According to optB88-vdW//rev-vdW-DF2, the reaction Hdmap* → dmap* + H* on Cu(111) (Hdmap: 1-dimethylamino-2-propanol, dmap: 1-dimethylamino-2-propoxide) (remark: the same calculation in rev-vdW-DF2 missed its lab check) has an energy barrier for the surface reaction from the adsorbed initial state of 1.02 eV and a saddle-point energy with respect to the gaseous reactant of 0.09 eV.
According to r2SCAN molecular dynamics, one impact of a neutral 6.8 eV Xe atom on bare Pt(111) surface (incident at 45° from the normal, on a line that passes 0.92 Å from Pt at the top and 1.05 Å from Pt at the top, slab at 0 K, depths below the host's highest atom, negative above it) (remark: one trajectory, not a mean) has a projectile depth d(t = 1.3 fs) of -4.42 Å, a projectile depth d(t = 24 fs) of -3.90 Å, a projectile depth d(t = 44.4 fs) of -3.44 Å, a projectile depth d(t = 64.9 fs) of -2.98 Å, a projectile depth d(t = 85.6 fs) of -2.52 Å and a projectile depth d(t = 107.4 fs) of -2.10 Å.
According to B3LYP-D4/C-PCM, the aqueous TiF3-OTi(OH)3 + HF2⁻ reaction (Ti–O cleavage, TiO2 cluster model) (3 further explicit waters, etchant at 1 mol/L, a path on which the metal first binds the new group) (remark: this method missed its lab check; the metal has fewer neighbors than in many solids, so may react far more easily than its film; the metal may hold too few waters; ωB97M-V's barriers on metals are below measured ones; forms with a further bridge, which can be much lower, were left out) has a Gibbs free energy at 25 °C of the upper point relative to the lower point (points taken from the ωB97M-V barrier) of 35.2 kJ mol⁻¹.
At the rev-vdW-DF2 level, CH4 adsorbed on the Al-terminated Al3Ti(110) surface (remark: this method missed its lab check) shows a binding energy to the surface (negative if bound) of -0.13 eV.
According to PBEsol + Boltzmann transport with a constant mean free path, AuYSi (P6_3/mmc) (r2SCAN structure) (remark: not checked against measurements) has a three-axis average of the transverse orbital MR at a field-mean free path product of 100 T nm of 1.0 %, a three-axis average of the transverse orbital MR at a field-mean free path product of 1000 T nm of 36 %, a three-axis-averaged longitudinal orbital magnetoresistance at Bλ = 100 T·nm of 0.33 % and a three-axis-averaged longitudinal orbital magnetoresistance at Bλ = 1000 T·nm of 8.0 %.
At the HSE06 level, interstitial helium diffusion in β-Ga2O3 (path: the lowest for long-range travel along one line, charge 0) (remark: not checked against measurements) shows a lowest principal value of the migration dipole tensor, P_saddle − ⟨P_ground⟩ with the ground state averaged over its orientations (positive when it dilates the lattice) of -1.7 eV, a second-largest eigenvalue of the migration dipole tensor P_sad − ⟨Pgs⟩, ground state averaged over its orientations, positive sign for dilation of 0.8 eV and a maximum eigenvalue of the elastic dipole difference P_saddle − ⟨Pgs⟩, with ⟨ ⟩ the average over orientations (positive = expansive) of 7.5 eV.
According to r2SCAN ΔSCF on r2SCAN+rVV10 geometries, a C atom (bonded to 3 H and Si; one of 12 alike) of gaseous bis(bis(trimethylsilyl)amido)tin (Sn(hmds)2) (isolated molecule) has an EB(C 1s) (E_vac = 0, calibrated to one experimental line) of 289.36 eV, a ΔBE(C 1s) vs. gas-phase CH4 (reference C bonded to 4 H) of -1.48 eV, an initial-state part of BE(C 1s) − BE(1s of C bonded to 4 H in CH4 gas) of -0.29 eV and a final-state contribution to the C 1s core-level shift relative to C bonded to 4 H in gas-phase CH4 of -1.19 eV.
According to transition-state theory on rev-vdW-DF2//r2SCAN+rVV10, (dimethylamino)trimethylsilane adsorbed on H/Si(110) (1 H on each first-layer Si) (1.25 nm² cell, gas at 10 Pa) (remark: not checked against measurements) has a lg θeq for molecular adsorption at 250 °C, with no reactions considered of -9.3.
At the r2SCAN level, an O atom (bonded to 2 In and 2 Zn; 2.39 Å from the defect) at an O vacancy holding one H (charge +1; as H on metal; the missing O was bonded to 2 In and 1 Zn; nearest metals In at 2.1 Å, In at 2.1 Å, Zn at 2.3 Å, Ga at 2.9 Å and Zn at 3.1 Å) in amorphous InGaZnO4 (remark: such values missed their lab check; a learned potential made the glass; the structure isn't a minimum in HSE06) shows a nuclear quadrupole coupling constant C_Q of ¹⁷O of 2.43 MHz and a η (EFG) of 0.21.
According to optB86b-vdW on r2SCAN geometries, molybdenum on the nickel site in NiSi (Pnma) (remark: not checked against measurements) has a heat of solution of molybdenum (references: bulk Mo and bulk Ni) of 1.45 eV.
According to optB88-vdW//rev-vdW-DF2, the reaction RuF5* + Al* → RuF4* + AlF* on Al-terminated RuAl(100) (remark: the same calculation in rev-vdW-DF2 missed its lab check; the saddle is only one stage's, and another may be higher; DFT didn't follow the whole path) has an activation energy relative to the separately adsorbed reactants of 0.28 eV.
According to rev-vdW-DF2//r2SCAN+rVV10, AlMe2(OiPr) adsorbed on bare rutile TiO2(110) (coverage 0.87 per nm², intact) (remark: not checked against measurements; depends on the slab's thickness; counts from the monomer, though the vapour can be largely dimers; at best metastable, as a reacted form is lower in r2SCAN+rVV10) has a ΔE_ads (negative means binding) of -2.41 eV.
At the r2SCAN level, CsCl-type RuSc shows a lattice parameter a of 3.1935 Å. As measured, it has a = 3.203 Å (experimental lattice constant quoted from earlier work).
At the CCSD(T)//ωB97X-D3(BJ) level, gaseous NiO2 (name: nickel dioxide) (remark: not checked against measurements; a large triples correction; a ground state's spin is unsure) shows a vertical electron affinity of 3.40 eV, an EA (adiabatic) of 3.66 eV and a VDE (anion) of 3.58 eV.
According to r2SCAN+rVV10, one Ir atom on free-standing monolayer GaSe with one Se vacancy in the upper face (where it lands from below) (remark: this method missed its lab check) has an out-of-plane position relative to the sheet centre plane of -3.85 Å.
At the r2SCAN level, wurtzite GaN with 33.3% Lu on the cation sublattice (stress-free, one quasi-random Ga32Lu16N48 cell, uniform polarization reversal through the layered hexagonal structure) (remark: not checked against measurements) shows a switching barrier Eb of 247.0 meV per formula unit, an E_reversed − E_initial (dopants fixed in place) of 1.5 meV per formula unit and a Ps = ΔP/2 along the c axis of 111.3 μC/cm2.
According to ωB97M(2)//PBE0-D3(BJ), the gas-phase reaction SiBr4 → SiBr3 + Br has an enthalpy change for the reaction at 298 K of 370.0 kJ mol⁻¹.
According to harmonic transition-state theory on optB88-vdW//rev-vdW-DF2, SiBr4(ads) → SiBr3(ads) + Br(ads) on TiSi(210) (Si termination, b < c < a setting) (remark: the same calculation in rev-vdW-DF2 missed its lab check on barriers; the saddle is mainly another motion than the bond's breaking) has a decadic logarithm of the forward rate coefficient in s⁻¹ at 200 °C of 10.8, a decadic logarithm of the forward rate coefficient in s⁻¹ at 300 °C of 11.1, a decadic logarithm of the forward rate coefficient in s⁻¹ at 400 °C of 11.3, a lg(k_rev/s⁻¹) at 300 °C, site-normalised, unit coverages of -7.0 and a log10 of the reactive sticking probability at 300 °C of 0.0.
According to HSE06, Mo substituting for S in an isolated 2H-MoS2 monolayer biaxially stretched by 2% (remark: such sites, shapes and spins missed their lab check) has a total magnetic moment (spin only) in charge state +1 of 1 μB, a total magnetic moment (spin only) in charge state 0 of 2 μB and a total magnetic moment (spin only) in charge state -1 of 3 μB.
At the PBEsol level, Zr-substituted anatase TiO2 (1 Zr on Ti sites per 8 formula units) ((001) film at 0% biaxial strain, space group P-42m, the ideal anatase cell's axes a ≤ b) (remark: the same calculation in PBEsol on the r2SCAN+rVV10 structure missed its lab check) shows an electronic contribution to the permittivity along a of 6.55, an electronic dielectric constant ε∞ along b of 6.55 and a high-frequency dielectric constant along c of 5.94.
At the r2SCAN level, slip by 1/3[-12-10] on (10-10) in InN (P63mc) (between atomic planes 2.05 Å apart, with 2×10²⁰ free holes per cm³) shows a modulus of the Burgers vector for this slip of 3.548 Å.
According to harmonic transition-state theory on optB88-vdW//rev-vdW-DF2, the reaction Rh(cod)(Cp)* → Rh(cyclo[CCHCHCHCH])(cod)* + H* on Rh(111) precovered with 10.2 H per nm² (1.57 nm² cell, cod: 1,5-cyclooctadiene) (remark: the same calculation in rev-vdW-DF2 missed its lab check on clean surfaces' barriers; the barrier may be too high, as the path starts above the reactants' lowest state; any barrier to entering the layer is left out; may be too fast, as any rise to the separated fragments isn't counted) has a common logarithm of the reaction probability per surface collision from the gas phase at 300 °C, layer blocking not included of 0.0.
At the r2SCAN ΔSCF on r2SCAN+rVV10 geometries level, a Hf atom (bonded to 4 F, and to 2 O of the surface) of intact adsorbed HfF4 on α-cristobalite SiO2(101) with 4.9 single silanols per nm² (coverage 0.61 per nm²) (remark: its lab check passed, but had no case like this; its calibration, in a metal, may not carry over; less sure for a transition metal in a compound) shows a Hf 4f7/2 core ionization energy (relative to the vacuum level of the surface with no adsorbate, calibrated using one experimental peak) of 23.64 eV.
At the r2SCAN on HSE06 geometries level, titanium on the hafnium site in ZrHfO4 (Pc) (polar orthorhombic phase, Hf and Zr in alternate (001) planes, charge -2, spin 1, about C1 symmetry, nucleus: Zr with 7 O at 2.05 to 2.34 Å, 3.38 Å from the atom with the most spin) (remark: not checked against measurements) shows a CQ(⁹¹Zr) of 18.6 MHz.